* ScAuGa (space group P-6m2): OFR2 E_f -0.76 eV/atom
* CoC4N2H4I2 (space group Cmmm): hybrid DFT (HSE06) (remark: doubtful: it includes the strain energy of another functional's geometry) E_f -0.13 eV/atom
* GaAlNSb (space group P3m1): DFT-PBEsol (remark: doubtful) mean magnitude of the group velocity on the Fermi surface 8.985 10⁵ m/s
* Ti2P (space group Pnma): DFT (r2SCAN) atomic volume 14.7 Å³/atom [lab value: Ti2P (P-62m): volume = 14.75 Å³/atom (diffraction)]
* NiN4H6O4 (space group C2/m), at 4 GPa: rev-vdW-DF2 atomic volume 7.8 Å³/atom
* Ag2CdGeS2Se2 (space group Fmm2): DFT-PBEsol lowest Γ-point phonon frequency excluding acoustic modes (imaginary reported as negative) 27.73 cm-1
* HgCd3S3Te (space group P3m1): DFT (r2SCAN) K0 53 GPa
* TiPt2Al4 (space group R-3m), +0.75% biaxial strain in the (11-20) plane: DFT-PBEsol atomic volume 15.7 Å³/atom
* CaTi2O4 (space group Cmcm), +0.5% biaxial strain in the (001) plane: DFT (r2SCAN) atomic volume 10.8 Å³/atom [lab value: unstrained CaTi2O4 (Cmcm): volume = 10.87 Å³/atom (diffraction)]
* Ga2Al3NP4 (space group R3m), on the lattice of Ga2Al3NAs4: hybrid DFT (HSE06) calculated minimum vertical band gap 0.804 eV
* TaCo (space group Pnma): hybrid DFT (HSE06) electronic density of states near the Fermi level (within about 0.2 eV) 0.269 states/eV per atom
* Ca3Au2AgTl3 (space group P-62m), +1.5% biaxial strain in the (0001) plane: DFT (r2SCAN) perpendicular strain ε⊥ along the (0001) normal -1.287 %